First-principles data

| Compound | Symmetry | System | Method | Remark | Highest zone-center phonon [cm⁻¹] | lab value |
|---|---|---|---|---|---|---|
| Al1 B1 N3 Sc1 | P-3m1 | - | PET-OMat-S (machine-learned potential) | without LO-TO splitting | 1066 | - |
| As1 Ga1 | R-3m | - | GFN1-xTB (tight binding) | without LO-TO splitting | 265 | As1 Ga1 (F-43m): highest zone-centre phonon = 269 cm⁻¹ (far-infrared ellipsometry) |
| cubic SrTiO<sub>3</sub> | - | - | PET-OMat-S (machine-learned potential) | without LO-TO splitting | 509 | highest zone-centre phonon = 544 cm⁻¹ (cubic perovskite, single crystal, 300 K, infrared ellipsometry) |
| Co3 Pd1 | C2/m | - | EAM (force field) | without LO-TO splitting | 283 | - |
| SnSi3C4 | P3m1 | +0.75% biaxial strain in the (0001) plane | PBE | without LO-TO splitting | 870 | - |
| tetragonal ZrO<sub>2</sub> | - | - | r²SCAN+SOC | without LO-TO splitting | 647 | highest zone-centre phonon = 648 cm⁻¹ (tetragonal, powder, Raman spectroscopy) |
| F4 Mn1 Ni1 | Cmmm | - | PET-OMat-S (machine-learned potential) | without LO-TO splitting | 484 | - |
| Ti2S3Se | P3m1 | - | GFN1-xTB (tight binding) | doubtful: it relaxed to a cell whose proportions differ from the given one's by over 8%; without LO-TO splitting | 344 | - |
| Ge1 Hf1 O4 | I-4m2 | - | PBEsol | without LO-TO splitting | 740 | - |
| O3 Pb1 Zr1 | Pm-3m | at 5 gigapascals | BLYP | without LO-TO splitting | 538 | - |
| ordered Ge<sub>0.25</sub>Si<sub>0.75</sub> | P-6m2 | +1.5% (11-20) biaxial strain | PET-OMAD-S (machine-learned potential) | without LO-TO splitting | 481 | Ge0.25Si0.75 (diamond-type random alloy, Fd-3m): highest zone-centre phonon = 502 cm⁻¹ (film, 300 K, Raman scattering) |
| cuprite-type Ag<sub>2</sub>O | - | - | PBEsol | without LO-TO splitting | 562 | highest zone-centre phonon = 540 cm⁻¹ (powder, 300 K, far-infrared absorption) |
| wurtzite CdS | - | +2% strain applied along the [11-20] axis | Stillinger-Weber (force field) | without LO-TO splitting | 381 | CdS (F-43m): highest zone-centre phonon = 246 cm⁻¹ (film, 4.1 nm, 100 K, in situ resonant Raman) |
| ordered PtSi<sub>0.5</sub>Ge<sub>0.5</sub> | Pmc2<sub>1</sub> | - | SevenNet-0 (machine-learned potential) | without LO-TO splitting | 366 | - |
| As1 Ga6 P5 | Cm | - | MACE-MPA-0 (machine-learned potential) | without LO-TO splitting | 402 | - |
| fluorite TiO<sub>2</sub> | - | - | PBE | without LO-TO splitting | 561 | TiO2 (rutile, P42/mnm): highest zone-centre phonon = 826 cm⁻¹ (single crystal, B2g mode) |
| Al2 O6 Pb1 Ti1 | I-42m | - | SevenNet-l3i5 (machine-learned potential) | without LO-TO splitting | 758 | - |
| B1 Ga1 P2 | P-4m2 | - | PET-OMAD-S (machine-learned potential) | without LO-TO splitting | 663 | - |
| AgAlO2 | P3m1 | - | LDA | without LO-TO splitting | 910 | AgAlO2 (3-layer polytype, R-3m): highest zone-centre phonon = 711 cm⁻¹ (powder, Raman) |
| hcp Re | - | +3% (11-20) biaxial strain | r²SCAN | without LO-TO splitting | 110 | - |
| CsI | Fm-3m | -3% biaxial strain in the (001) plane | PET-MAD-S 1.6 (machine-learned potential) | without LO-TO splitting | 77 | unstrained CsI (Pm-3m): highest zone-centre phonon = 63.71 cm⁻¹ (measured phonon dispersion) |
| wurtzite ZnSe | - | - | MACE-MPA-0+D3(BJ) (machine-learned potential) | without LO-TO splitting | 212 | ZnSe (zinc blende, F-43m): highest zone-centre phonon = 205 cm⁻¹ (powder, 300 K, Raman scattering) |
| ordered Sn<sub>0.5</sub>Ge<sub>0.5</sub>Pb<sub>6</sub> | R3m | - | PET-OMat-S (machine-learned potential) | without LO-TO splitting | 151 | - |
| Sr3FeIrO6 | R-3c | - | CHGNet 0.3.0 (machine-learned potential) | without LO-TO splitting | 505 | - |
| ordered Cd<sub>0.5</sub>Zn<sub>0.5</sub>O | P4/mmm | using the MgZnO<sub>2</sub> cell parameters | PBE | without LO-TO splitting | 644 | - |
| Hf1 O6 Sr2 Zr1 | I4/m | - | SevenNet-0 (machine-learned potential) | without LO-TO splitting | 786 | - |
| ordered Ga<sub>0.5</sub>Al<sub>0.5</sub>N | P3m1 | under biaxial strain of +3% in the (0001) plane, other dimensions fixed | PBEsol | without LO-TO splitting | 660 | - |
| Ga4 N3 Sb1 | Amm2 | - | SevenNet-l3i5 (machine-learned potential) | without LO-TO splitting | 436 | - |
| Ag2 Ga1 Li1 | Fm-3m | using the LiAg<sub>2</sub>Al cell parameters | PBEsol | without LO-TO splitting | 354 | - |
| Pb2Sn4S3Se3 | P2/m | - | MACE-MPA-0 (machine-learned potential) | without LO-TO splitting | 203 | - |
| Ge1 Mg2 O6 Ti1 | R3 | - | PBEsol | without LO-TO splitting | 694 | - |
| Al2InGaO6 | P-6m2 | - | SevenNet-0+D3(BJ) (machine-learned potential) | without LO-TO splitting | 834 | - |